First-principles data

Mg3CdB8 [P6/mmm, hexagonal] | GGA-PBEsol | formation energy from the elements 0.0 eV atom⁻¹
V2MoIr [Fm-3m, cubic], Zr(V), 1 of 16 replaced | HSE | energy of substitution 0.2 eV
Ti5PdSb2 [I4/mcm], (101) surface, 11.5 Å film | r2SCAN+SOC | E_vac − EF 3.9 eV
CdIn2Se4 [Fmm2] | r²SCAN | a-axis lattice constant 8.250 Å | cell length b 8.251 Å | c lattice constant 24.05 Å
Sn3Ge3S2Te4 [Cm] | SevenNet-0 (machine-learned potential) | bulk elastic modulus 22 GPa
Rh2Al5 [P63/mmc], Co substituting for Rh (9-fold site), 1 in 8 | AM05 | DOS near EF (about ±0.4 eV) 0.193 states/eV per atom
CeSiO4 (cerium(IV) silicate) [I41/amd, tetragonal] | GGA-PBEsol | formation energy from the elements -3.2 eV atom⁻¹ [experimental value: formation enthalpy = -1972 kJ/mol (powder, 298 K, oxide melt solution calorimetry)]
CoPd2 [I4/mmm, tetragonal] | MEAM (force field) | mean atomic volume 13 Å³ per atom